DFT results

Formula & Symmetry & System & Method & Result & experimental value \\
\hline
TaNi3GeSi3 & Pm & +1.5% biaxial strain in the (001) plane & DFT (PBEsol) & a-axis lattice constant 5.747 Å; lattice parameter b 2.945 Å; unit-cell parameter c 6.332 Å; density ρ 7.966 g/cc; average nearest-neighbor distance ⟨d$_{NN}$⟩ 2.366 Å; shortest Ge–neighbor distance in the first coordination shell 2.444 Å & - \\
Hf$_2$Zr$_3$CN$_4$ & I4mm & uniaxial strain ε = +2% along [110] & DFT (PBE) & a-axis lattice constant 3.273 Å; unit-cell parameter c 22.95 Å; density ρ 9.439 g/cc; average nearest-neighbor distance ⟨d$_{NN}$⟩ 2.269 Å; shortest Zr–neighbor distance in the first coordination shell 2.284 Å; longest center-to-vertex distance in the Zr coordination polyhedron 2.347 Å & - \\
HfZrTiO$_6$ & P3m1 & - & DFT (PBE) & a-axis lattice constant 3.567 Å; unit-cell parameter c 8.593 Å; density ρ 7.251 g/cc; average nearest-neighbor distance ⟨d$_{NN}$⟩ 2.128 Å & - \\
WMoN2 & P-6m2 & - & DFT (PBEsol) & a-axis lattice constant 2.829 Å; unit-cell parameter c 11.41 Å; density ρ 12.93 g/cc; average nearest-neighbor distance ⟨d$_{NN}$⟩ 2.160 Å; shortest N–neighbor distance in the first coordination shell 2.157 Å; longest center-to-vertex distance in the N coordination polyhedron 2.179 Å & - \\
Mg$_3$Cd$_4$SeTe$_6$ & Cm & -2% (001) biaxial strain & DFT (PBEsol) & a-axis lattice constant 14.69 Å; lattice parameter b 4.439 Å; unit-cell parameter c 13.88 Å; density ρ 5.050 g/cc; average nearest-neighbor distance ⟨d$_{NN}$⟩ 2.721 Å; shortest Cd–neighbor distance in the first coordination shell 2.629 Å & - \\
ThNi$_5$ & P6/mmm & -0.75% (0001) biaxial strain & DFT (PBEsol) & a-axis lattice constant 4.834 Å; unit-cell parameter c 3.957 Å; density ρ 10.90 g/cc; average nearest-neighbor distance ⟨d$_{NN}$⟩ 2.481 Å; shortest Th–neighbor distance in the first coordination shell 2.791 Å; longest center-to-vertex distance in the Th coordination polyhedron 3.123 Å & unstrained ThNi5 (CaCu5 type, P6/mmm): a = 4.921 Å (X-ray diffraction) \\
WZrS3Se & P3m1 & +2.4% biaxial strain in the (0001) plane & r2SCAN+D3(BJ) & a-axis lattice constant 3.474 Å; unit-cell parameter c 12.34 Å; density ρ 5.795 g/cc; average nearest-neighbor distance ⟨d$_{NN}$⟩ 2.532 Å; shortest Se–neighbor distance in the first coordination shell 2.581 Å; longest center-to-vertex distance in the Se coordination polyhedron 2.581 Å & - \\
Hf$_3$ZrS$_4$Se$_4$ & P3m1 & +2.4% (0001) biaxial strain & PBE+D3(BJ) & a-axis lattice constant 7.505 Å; unit-cell parameter c 5.853 Å; density ρ 6.228 g/cc; average nearest-neighbor distance ⟨d$_{NN}$⟩ 2.598 Å; shortest Hf–neighbor distance in the first coordination shell 2.550 Å; longest center-to-vertex distance in the Hf coordination polyhedron 2.690 Å & - \\
Sc$_2$InGa$_3$N$_6$ & Pm & +1.5% (010) biaxial strain & DFT (PBEsol) & a-axis lattice constant 5.445 Å; lattice parameter b 3.088 Å; unit-cell parameter c 7.705 Å; density ρ 6.382 g/cc; average nearest-neighbor distance ⟨d$_{NN}$⟩ 2.154 Å; shortest Sc–neighbor distance in the first coordination shell 2.194 Å & - \\
K$_2$TlScBr$_6$ & Fm$\bar{3}$m & at a pressure of 8 GPa & DFT (PBEsol) & a-axis lattice constant 10.53 Å; density ρ 4.585 g/cc; average nearest-neighbor distance ⟨d$_{NN}$⟩ 2.768 Å & - \\
wurtz-stannite CZSiS & - & -3.6% (001) biaxial strain & DFT (PBEsol) & a-axis lattice constant 7.022 Å; lattice parameter b 6.143 Å; unit-cell parameter c 6.243 Å; density ρ 4.301 g/cc; average nearest-neighbor distance ⟨d$_{NN}$⟩ 2.172 Å; shortest S–neighbor distance in the first coordination shell 2.119 Å & Cu2ZnSiS4 (Pmn21): a = 7.437, b = 6.4, c = 6.139 Å (single crystal, 296 K, single-crystal X-ray diffraction, on the paper's own axes); unstrained Cu2ZnSiS4 (wurtz-stannite, Pmn21): density 3.968 g/cm³ (300 K, X-ray) \\
Ti$_6$CN$_5$ & P2/m & uniaxial strain ε = -1.5% along [010] & r2SCAN meta-GGA & a-axis lattice constant 5.229 Å; lattice parameter b 2.964 Å; unit-cell parameter c 7.395 Å; density ρ 5.350 g/cc; average nearest-neighbor distance ⟨d$_{NN}$⟩ 2.110 Å; shortest N–neighbor distance in the first coordination shell 2.104 Å & - \\